First-principles data

Rb3Ta2AsS11 [Cc] by HSE06 hybrid DFT => computed band gap 2.85 eV; vs measured: optical gap = 2.21 eV (powder, electronic absorption spectroscopy)
D022 NbAl3 [I4/mmm] by HSE06 hybrid DFT => cell volume per atom 15.7 A^3/atom
Zn4Si2O7(OH)2·H2O [Imm2] by r2SCAN meta-GGA => atomisation energy per atom 4.51 eV per atom
PbCrO4 [P21/c] by r2SCANh => formation enthalpy -1.64 eV per atom; vs measured: formation enthalpy = -930.9 kJ/mol (298.15 K)
ZrI3 [Pmmn] by DFT (PBE) => cell volume per atom 48.5 A^3/atom; vs measured: ZrI3 (P63/mcm): volume = 37.78 Å³/atom (diffraction)
CdSiP2 [I-42d] by vdW-DF3-opt2 => bulk elastic modulus 79 GPa; vs measured: bulk modulus = 97 GPa (chalcopyrite)
BaMnO3 [P63mc] by r2SCAN+D4 => cell volume per atom 13.5 A^3/atom; vs measured: BaMnO3 (P63/mmc): volume = 13.03 Å³/atom (diffraction)
Ir2S3 [Pbcn] by r2SCAN meta-GGA => atomisation energy per atom 5.13 eV per atom; vs measured: cohesive energy = 5.06 eV per atom
γ′-Ni3Al [Pm-3m] by PBE0 => formation enthalpy -0.48 eV per atom; vs measured: formation enthalpy = -37.6 kcal/mol, or -0.408 eV/atom (Cu3Au type)
MnGeP2 [I-42d], on the r2SCAN structure by G₀W₀@r2SCAN+U => computed direct band gap 2.40 eV
Ni3TeO6 [R3] by BLYP => cell volume per atom 11.1 A^3/atom; vs measured: volume = 10.37 Å³/atom (292 K, diffraction)
half-Heusler HfNiSn [F-43m] by HSE06 hybrid DFT => computed band gap 0.47 eV; vs measured: band gap = 0.22 eV (half-Heusler, approximate, undoped)
MnB4 [P21/c] by r2SCAN meta-GGA => orientation-averaged shear modulus G 263 GPa, polycrystalline elastic modulus E 601 GPa, polycrystalline Poisson's ratio ν 0.142, single-crystal elastic constant C11 555 GPa, single-crystal elastic constant C12 82.5 GPa, single-crystal elastic constant C13 107 GPa
calcite-type NiCO3 by optB86b-vdW => spin contribution to the Ni magnetic moment 1.53 Bohr magnetons; vs measured: ordered moment = 1.9 μB (for Ni, at 4.5 K, by neutron diffraction, on a powder)
Cs2CO3 [P21/c] by MS2 => formation enthalpy -1.77 eV per atom; vs measured: formation enthalpy = -1127 kJ/mol
PtSe2 [P-3m1] by DFT (PBE) (remark: it relaxed far from the starting structure) => cell volume per atom 26.4 A^3/atom; vs measured: volume = 20.18 Å³/atom (diffraction)
CaV2O6 [C2/m] by DFT-LDA => formation enthalpy -2.88 eV per atom; vs measured: formation enthalpy = -2329.3 kJ/mol (single crystal, 298 K)
Cu3SbSe4 [I-42m] by PBE+D3 => single-crystal elastic constant C33 82.1 GPa, single-crystal elastic constant C44 28.7 GPa, single-crystal elastic constant C66 26.0 GPa
Cs3Cu2I5 [Pnma] by revPBE (remark: it relaxed far from the starting structure) => cell volume per atom 51.9 A^3/atom; vs measured: volume = 42.57 Å³/atom (diffraction)
Lu5In3 [P63/mcm] by rev-vdW-DF2 => lattice parameter a 8.804 Å, unit cell dimension c 6.306 Å
rutile IrO2 by vdW-DF-cx => cell volume per atom 10.6 A^3/atom; vs measured: volume = 10.68 Å³/atom (diffraction)
ZrAu2 [I4/mmm] by r2SCAN+D4 => spin contribution to the Zr magnetic moment 0.21 Bohr magnetons
FeV2O4 [Fd-3m] by HSE06 hybrid DFT => orientation-averaged shear modulus G 59.4 GPa, polycrystalline elastic modulus E 161 GPa, polycrystalline Poisson's ratio ν 0.353
YB6 [Pm-3m] by revPBE => orientation-averaged shear modulus G 75.0 GPa, polycrystalline elastic modulus E 196 GPa, polycrystalline Poisson's ratio ν 0.305, single-crystal elastic constant C11 444 GPa, single-crystal elastic constant C12 29.2 GPa, single-crystal elastic constant C13 29.2 GPa; vs measured: Young's modulus = 383 GPa
C14 Laves phase NbFe2 [P63/mmc] by r2SCAN0 => spin contribution to the Nb magnetic moment 0.72 Bohr magnetons, spin contribution to the Fe magnetic moment 3.25 Bohr magnetons
rock salt MgS by vdW-DF2 => cell volume per atom 18.6 A^3/atom; vs measured: volume = 17.61 Å³/atom (diffraction)
chalcopyrite CuGaS2 by revPBE+D3 (remark: the highest of several in any direction) => LO(Γ) frequency 396 1/cm
AsSeI [P21/c] by HSE06 hybrid DFT => computed band gap 2.51 eV
A15 V3Ga by rev-vdW-DF2 => formation enthalpy -0.17 eV per atom
cubic perovskite KMnF3 by r2SCAN+rVV10 => spin contribution to the Mn magnetic moment 4.18 Bohr magnetons; vs measured: ordered moment = 5.1 μB (perovskite, for Mn, neutron diffraction)
CdCl2 [R-3m] by r2SCAN-L => computed band gap 3.90 eV; vs measured: band gap = 6.4 eV (single crystal, near-normal-incidence reflectance)
β-CdP2 [P43212] by r2SCAN0 => formation enthalpy -0.23 eV per atom